DFT results

crystal, space group, experiment, functional, result
orthorhombic InAlP2, #33, "Al0.5In0.5P (alloy, F-43m): smallest direct gap 2.61 eV (film, 6e+17 carriers per cm³, p-type cladding layer in laser structure, photoreflectance)", HSEsol, computed least direct gap 2.44 eV; density 3.77 g/cm³; energy above competing phases 2 meV/atom
CaMgO2, Pmmn, -, HSE, computed least direct gap 5.95 eV
rhombohedral KLaS2, #166, "KLaS2 (R-3m): band gap 3.82 eV (doped, band edge in photoluminescence excitation)", HSE, computed least direct gap 3.79 eV; computed band gap with spin-orbit coupling 3.44 eV
cubic Hf(SeO3)2, #205, -, HSE, computed least direct gap 6.11 eV
monoclinic SnIrI5, #4, -, HSE, computed least direct gap 2.49 eV
orthorhombic Sr3Cd2As2Se2, #58, -, HSE, computed least direct gap 1.79 eV; computed band gap with spin-orbit coupling 1.70 eV
olivine-type CaYGaO4, Pnma, -, HSE, computed least direct gap 5.38 eV
trigonal Ba3Ta2VO9, #164, -, HSE, computed least direct gap 2.03 eV; computed band gap with spin-orbit coupling 1.77 eV
CaBe2N2, I4/mcm, -, HSE, computed least direct gap 2.49 eV
monoclinic Cd2GeSiN4, #7, -, HSE, computed least direct gap 3.02 eV; computed band gap with spin-orbit coupling 2.60 eV; density 6.38 g/cm³; energy above competing phases 74 meV/atom
Sn4GeO5, P4/n, -, HSE, computed least direct gap 1.40 eV; computed band gap with spin-orbit coupling 0.84 eV
Nb9VO25, I-4, -, HSE, computed least direct gap 3.72 eV; computed band gap with spin-orbit coupling 3.51 eV
CsScF4, Ama2, -, HSE, computed least direct gap 8.93 eV
monoclinic Gd2Th2UO10, #12, -, HSE, computed least direct gap 3.47 eV
tetragonal FrLi3Al8Sb4Te8, #119, -, HSE, computed least direct gap 1.90 eV; computed band gap with spin-orbit coupling 1.67 eV
BaMgH3Cl, Pnma, -, r2SCAN0, computed least direct gap 5.08 eV; density 3.05 g/cm³; energy above competing phases 91 meV/atom
pyrochlore Pb2Os2O7, -, -, HSE, computed least direct gap 0.18 eV
cubic CsGaBr3, #225, -, HSE06+D3, computed least direct gap 2.25 eV; computed band gap with spin-orbit coupling 1.39 eV; density 4.54 g/cm³; energy above competing phases 86 meV/atom
orthorhombic Ra2PO2N2H, #62, -, HSE, computed least direct gap 4.33 eV
orthorhombic Tl2GeO3, #36, -, HSE, computed least direct gap 3.57 eV
orthorhombic In2SbAs, #33, "InAs0.50Sb0.50 (alloy, zinc blende, F-43m): band gap 0.11 eV (film, 5 K, magneto-infrared transmission)", r2SCAN+rVV10, computed least direct gap 0.18 eV
monoclinic NaLiBiSbSe4, #10, -, HSE, computed least direct gap 1.45 eV
LaBi2O4I, P4/mmm, -, HSE, computed least direct gap 2.42 eV
triclinic K2Pb3O4, #1, -, HSE, computed least direct gap 2.34 eV